[r2SCAN+rVV10] TlY2AsSe2 (R-3m, rhombohedral): energy of formation = -1.65 eV/atom
[r2SCAN+rVV10] CoI2 (Pmc21, orthorhombic): energy of formation = -0.25 eV/atom; vs experiment: CoI2 (P-3m1): formation enthalpy -88.7 kJ/mol (298 K)
[r²SCAN] Sr2LuSbO6 (R-3, rhombohedral): energy of formation = -2.95 eV/atom
[r2SCAN+rVV10] Al(OH)2F·2H2O (Pnnm, orthorhombic): energy of formation = -1.71 eV/atom
[r²SCAN] CsOsWO6 (Imma, orthorhombic): energy of formation = -1.91 eV/atom
[r²SCAN] Pm4Bi2O9 (C2/m, monoclinic): energy of formation = -2.86 eV/atom
[r²SCAN] cubic antiperovskite Ca3BiN: energy of formation = -1.22 eV/atom
[r²SCAN] Ag2ReF6 (P-31m, trigonal): energy of formation = -1.84 eV/atom
[r²SCAN] NiSbO4 (I41md, tetragonal): energy of formation = -1.33 eV/atom
[r²SCAN] Li3NiCo4O8 (R-3m, rhombohedral): energy of formation = -1.57 eV/atom
[r²SCAN] Sr2IrVO6 (C2/m): energy of formation = -2.46 eV/atom
[r2SCAN+rVV10] NaGdF4 (P3, trigonal): energy of formation = -4.00 eV/atom; vs experiment: NaGdF4 (alloy, P-6): formation enthalpy -2306 kJ/mol, or -3.983 eV/atom (298 K, oxide melt solution calorimetry)